AlGeTe in P3m1 was studied in r²SCAN+rVV10, where its volume equals 27 Å³ per atom.
Within r2SCAN, NiFe4Te4 in No. 25 is found to have a volume of 22 Å³ per atom.
K2MoO4 in Fd-3m was studied in r²SCAN+U+rVV10, where its volume equals 17 Å³ per atom. Experiment gives K2MoO4 (C2/m) a volume of 18.21 Å³/atom (diffraction).
Pd2AgHg in Amm2 was studied in r2SCAN, where its volume equals 17 Å³ per atom.
Within r2SCAN, Co3GeAs2 in No. 189 is found to have a volume of 14 Å³ per atom.
Hg2Zn3GeP2Se4 in No. 115 was studied in r2SCAN, where its volume equals 24 Å³ per atom.
Na5InC12(BH4)2 in No. 156 was studied in r²SCAN+rVV10, where its volume equals 11 Å³ per atom.
Mg15BeSn15SiP32 in No. 81 was studied in r²SCANh, where its volume equals 24 Å³ per atom.